Calculated properties

PET-MAD-S 1.6 (machine-learned potential) gives Ga2ScIn3N6 [C2] a wavenumber of the lowest-lying optical phonon at the Brillouin zone centre (negative if imaginary) of -132.4 cm^-1. GGA-PBE gives trigonal PbZnO2 [P3m1, no. 156] (at 0.5 GPa) a volume per atom of 17 Å³/atom. GGA-PBEsol predicts that L12 CuNi3 (at 6 GPa) (remark: doubtful) has a near-Fermi-level density of states (DOS, window half-width ≈ 0.2 eV) of 1.144 states/eV per atom and a near-EF spin polarization of -52.86 %. GGA-PBE predicts that monoclinic Sn2GeSi3N8 [Pm, no. 6] ([010], [100] shear strain component = +1.5%) has an electron band mass of 0.33 m₀. GGA-PBEsol gives wurtzite AlN [P63mc, no. 186] a calculated band-gap energy of 4.1 eV. In the lab, AlN (P63mc) shows a band gap of 6.2 eV (2H, 300 K). PBE+D3(BJ) predicts that trigonal SnMoTeO8 [P3m1, no. 156] (remark: doubtful) has a harmonic mean of the directional hole effective masses of 3.447 m₀. GGA-PBEsol predicts that tetragonal KBiZr2O6 [P4/mmm, no. 123] (remark: doubtful) has a harmonic mean of the directional hole effective masses of 1.733 m₀. GGA-PBEsol predicts that rhombohedral TiMoC [R3m, no. 160] has a volume per atom of 12 Å³/atom. GGA-PBE predicts that monoclinic TaNb2N3 [Cm, no. 8] (remark: doubtful) has an enthalpy of formation of -1.1 eV atom⁻¹. SevenNet-l3i5 (machine-learned potential) predicts that rhombohedral Zr3Si3N8 [R3, no. 146] (+1.6% [0001] uniaxial strain) has a volume per atom of 12 Å³/atom. MACE-MPA-0 (machine-learned potential) predicts that HfZrTiN3 [C2/m] has an isotropic shear modulus μ (Hill approximation) of 131.4 GPa, a VRH Young's modulus of 337.0 GPa, a highest Γ-point phonon frequency of the simulation cell of 535.2 cm^-1, an E − E(Imm2 ordering) of 0.814 meV atom⁻¹, a Hill-averaged Poisson ratio of 0.282 and a speed of sound (longitudinal, polycrystalline) of 6.993 km s⁻¹. non-SCC DFTB (tight binding) predicts that Si2C3 [R3m] (at 3 GPa) (remark: doubtful: it relaxed to a cell whose proportions differ from the given one's by over 8%) has a volume per atom of 10 Å³/atom. GGA-PBEsol predicts that rhombohedral ordered Ge1.5Si1.5N4 [R3, no. 146] ((0001) biaxial strain, ε = -4.5%) (remark: doubtful) has a harmonic mean of the directional hole effective masses of 1.232 m₀. SCAN predicts that cubic Mn [Fm-3m, no. 225] has a volume per atom of 10 Å³/atom. Experiment gives Mn (I-43m) a volume of 12.21 Å³/atom (298 K, diffraction). PET-OMat-S (machine-learned potential) gives orthorhombic Fe2PtCo [Pmmm, no. 47] a volume per atom of 13 Å³/atom. PBE+D3(BJ) gives orthorhombic SnSi3C2Ge2 [Cmm2, no. 35] a calculated band-gap energy of 0.0 eV. PBE+rVV10L+U predicts that orthorhombic CaCo2O4 [Cmcm, no. 63] (remark: doubtful: it includes the strain energy of another functional's geometry) has an E − E(Pnma) of 113.6 meV atom⁻¹. PW91 predicts that a sheet of FeSe (+2% uniaxial strain along a shortest lattice vector, other dimensions held) (remark: doubtful) has a near-Fermi-level density of states (DOS, window half-width ≈ 0.2 eV) of 0.688 states/eV per atom. PBE+D3(BJ) predicts that CdI2-type TiTe2 (at 2 GPa) has a volumetric change of -4.094 %. GGA-PBE predicts that cubic Li2Pb [Fm-3m, no. 225] (remark: doubtful) has a near-Fermi-level density of states (DOS, window half-width ≈ 0.2 eV) of 0.655 states/eV per atom. r²SCAN predicts that tetragonal Ba2PbHfO6 [P4/mmm, no. 123] has a bulk elastic modulus of 147 GPa. DFT-LDA gives monoclinic SnGe3Si2N8 [Pm, no. 6] ((001) biaxial strain, ε = +1.5%) a lattice constant a of 7.970 Å, a lattice parameter b of 3.104 Å, a unit-cell edge length c of 7.985 Å, a density ρ of 4.890 g/cm³, a mean NN distance of 1.792 Å and a shortest bond length from Si to its first coordination sphere of 1.740 Å. MACE-MPA-0 (machine-learned potential) gives rhombohedral Nb3Mo3CoAg [R3, no. 146] ((0001) biaxial strain, ε = -0.75%) a volume per atom of 16 Å³/atom. SCAN predicts that rhombohedral YIn2AlO6 [R3, no. 146] (uniaxial ε_[0001] = +1.6%, ε⊥ = 0) has a harmonic mean of the directional hole effective masses of 2.280 m₀, an elastic strain energy of 1.815 meV atom⁻¹ and an applied uniaxial stress (σ > 0 for tension) of 3.831 GPa. PET-MAD-S 1.6 (machine-learned potential) gives rhombohedral In4GaSb2As3 [R3m, no. 160] a volume per atom of 30 Å³/atom. GGA-PBE predicts that rutile SnO2 [P42/mnm, no. 136] ((001) biaxial strain, ε = -1.5%) (remark: without LO-TO splitting) has a highest-frequency Γ mode without LO–TO splitting of 731 cm^-1. Measurements on unstrained SnO2 (rutile, P42/mnm) find a highest zone-centre phonon of 782 cm⁻¹ (single crystal, B2g, Raman active). GGA-PBE predicts that monoclinic Cu2PbO2 [C2/c, no. 15] has a volume per atom of 16 Å³/atom. As measured, Cu2PbO2 (C2/c) has a volume of 15.08 Å³/atom (diffraction). rigid-ion Morse (force field) gives Sn2GeSiO8 [Cmmm] (-0.75% uniaxial strain along [010]) a volume per atom of 10 Å³/atom. GGA-PBE gives orthorhombic ordered PtGe0.5Si0.5 [Pmn21, no. 31] ((010) biaxial strain, ε = -1.5%) a lattice constant a of 3.600 Å, a lattice parameter b of 5.907 Å, a unit-cell edge length c of 5.991 Å, a density ρ of 12.80 g/cm³, a mean NN distance of 2.488 Å and a shortest bond length from Ge to its first coordination sphere of 2.537 Å. GGA-PBE predicts that Sr2CaMoO6 [Fm-3m] has an isotropic shear modulus μ (Hill approximation) of 31.73 GPa, a VRH Young's modulus of 87.22 GPa, an elastic modulus C11 of 236.2 GPa, an elastic modulus C12 of 55.17 GPa and an elastic modulus C44 of 12.84 GPa. GGA-PBE predicts that tetragonal Zr2PtCu [P4/mmm, no. 123] has a wavenumber of the lowest-lying optical phonon at the Brillouin zone centre (negative if imaginary) of 72.82 cm^-1. GFN1-xTB (tight binding) predicts that monoclinic Ga5P2As2Sb [Cm, no. 8] ((001) biaxial strain, ε = -4.5%) has an elastic strain energy of 34.59 meV atom⁻¹ and a ⟨σ∥⟩ (tension positive) of -5.310 GPa.